DFT results

r2SCAN run on YZnCa2 (P4mm) finished: basal-plane resistivity due to electron-phonon scattering at room temperature = 59.85 uOhm cm, phonon-limited resistivity along the c axis at room temperature = 39.89 uOhm cm, λ = 0.330, mean free path of electrons at room temperature = 4.863 nm
r2SCAN run on AlCu3 (I4/mmm) finished: basal-plane resistivity due to electron-phonon scattering at room temperature = 4.298 uOhm cm, phonon-limited resistivity along the c axis at room temperature = 4.796 uOhm cm, λ = 0.297, mean free path of electrons at room temperature = 17.46 nm
r2SCAN run on ZrVN2 (P-6) finished: basal-plane resistivity due to electron-phonon scattering at room temperature = 105.0 uOhm cm, phonon-limited resistivity along the c axis at room temperature = 123.6 uOhm cm, λ = 0.542, mean free path of electrons at room temperature = 2.414 nm
PBEsol run on Ti2Se (P4/nmm) (remark: doubtful) finished: basal-plane resistivity due to electron-phonon scattering at room temperature = 56.31 uOhm cm, phonon-limited resistivity along the c axis at room temperature = 119.3 uOhm cm, λ = 0.267, mean free path of electrons at room temperature = 5.858 nm
PBEsol run on Ni2LaP2 (I4/mmm), at 7.5 GPa finished: basal-plane resistivity due to electron-phonon scattering at room temperature = 23.09 uOhm cm, phonon-limited resistivity along the c axis at room temperature = 13.70 uOhm cm, λ = 0.292, mean free path of electrons at room temperature = 9.238 nm [lab value: Ni2LaP2 (I4/mmm) at ambient pressure: resistivity = 152 μΩ cm (polycrystal, 300 K, four-probe ac)]
PBEsol run on Zr3Ta2HfN6 (P-6m2), on the lattice of HfTa2Nb3N6 finished: basal-plane resistivity due to electron-phonon scattering at room temperature = 34.27 uOhm cm, λ = 0.442, mean free path of electrons at room temperature = 5.756 nm
r2SCAN run on Zn2Ru4NbGe (P4/mmm) finished: basal-plane resistivity due to electron-phonon scattering at room temperature = 18.33 uOhm cm, phonon-limited resistivity along the c axis at room temperature = 20.01 uOhm cm, λ = 0.356, mean free path of electrons at room temperature = 5.702 nm
PBEsol run on TiMoN2 (P-6), on the lattice of ZrMoN2 (remark: doubtful) finished: basal-plane resistivity due to electron-phonon scattering at room temperature = 37.63 uOhm cm, phonon-limited resistivity along the c axis at room temperature = 70.06 uOhm cm, λ = 0.173, mean free path of electrons at room temperature = 9.106 nm
r2SCAN run on D022 Ga3Nb, -0.8% uniaxial strain along [001] (remark: doubtful) finished: basal-plane resistivity due to electron-phonon scattering at room temperature = 24.11 uOhm cm, phonon-limited resistivity along the c axis at room temperature = 26.21 uOhm cm, λ = 0.112, mean free path of electrons at room temperature = 28.74 nm
r2SCAN run on RhCaSi3 (I4mm) finished: basal-plane resistivity due to electron-phonon scattering at room temperature = 36.63 uOhm cm, phonon-limited resistivity along the c axis at room temperature = 29.92 uOhm cm, λ = 0.631, mean free path of electrons at room temperature = 5.123 nm
r2SCAN run on Pd2PtIn (P4/mmm) finished: basal-plane resistivity due to electron-phonon scattering at room temperature = 12.84 uOhm cm, phonon-limited resistivity along the c axis at room temperature = 9.909 uOhm cm, λ = 0.274, mean free path of electrons at room temperature = 10.77 nm
r2SCAN run on CuAuLu2Ge2 (P3m1), on the lattice of Y2AuCuGe2 (remark: doubtful) finished: basal-plane resistivity due to electron-phonon scattering at room temperature = 74.04 uOhm cm, phonon-limited resistivity along the c axis at room temperature = 180.9 uOhm cm, λ = 0.304, mean free path of electrons at room temperature = 17.46 nm